Bi2Ca2OSr2 (I4/mmm) was studied in DFT-HSE06, where its average volume per atom equals 28.8 A^3/atom.
GeS3Tl2 (P-1) was studied in DFT-r2SCAN, where its modulus of rigidity equals 7 GPa and its E-modulus equals 19 GPa.
calcium indium oxide (Pnma) was studied in DFT-r2SCAN, where its crystallographic density Dx equals 6.30 g/cm³, its decomposition energy (negative if stable) equals -23 meV atom⁻¹ and its cohesive energy equals 4.87 eV atom⁻¹.
In the lab, BaHfN2 (P4/nmm) shows a band gap of 2.17 eV (polycrystal, optical absorption edge). BaHfN2 (P4/nmm) was studied in DD-RSH-CAM with spin-orbit coupling, where its calculated electronic band gap equals 2.53 eV.
Within r2SCAN+rVV10, against HSE06's band edges, zinc incorporated on the gallium sublattice (ZnGa) in AgGaMg2Te4 (I-42m) is found to have a donor level below the CBM of 2.02 eV, an acceptor level above the VBM of 0.16 eV and a trap depth of the deepest defect level, relative to the nearest band edge of 0.16 eV.
Within RPA on RPBE's orbitals, for r2SCAN's lowest face, 3R-copper scandium oxide is found to have a γ_RPA of 0.95 J m⁻².
The (310) face of Al2Mo3N (P4_132) was studied in DFT-r2SCAN, where its E_surf equals 1.95 J m⁻².
Within DFT-r2SCAN, the (011) face of CGaTi3 (Cmcm) is found to have a work function of 3.80 eV.
Within BEEF-vdW, on RPBE's structures, the (110) face of GeTi3 (I-4) is found to have an E_ads(O) from BEEF-vdW of -3.13 eV.
Within B3LYP, As8GaIn3O32Y4 (I-42m) is found to have a calculated electronic band gap of 4.42 eV.
Within r2SCAN+rVV10, BaBiClO2 (Cmcm) is found to have a bulk modulus B of 47 GPa.
The (110) face of IrNbTa2 (Fm-3m) was studied in DFT-r2SCAN, where its E_surf equals 2.74 J m⁻².
The (130) face of GaOY3 (Cmcm) was studied in DFT-r2SCAN, where its work function equals 3.24 eV.
Within DFT-r2SCAN, Ba3BrO2 (P2_1/m) is found to have a bulk modulus B of 22 GPa.
GaInSe3 (P6_1) was studied in DFT-r2SCAN, where its bulk modulus B equals 29 GPa.
Within the study of a defect (r2SCAN, against HSE06's band edges), carbon at an interstitial site (C_{i}) in β-iron tetraphosphide is found to have a formation energy of the defect with the Fermi level at mid-gap, under growth conditions that favour it of 4.10 eV and an interstitial E_f at EF = Eg/2 (elemental chemical potential) of 4.10 eV.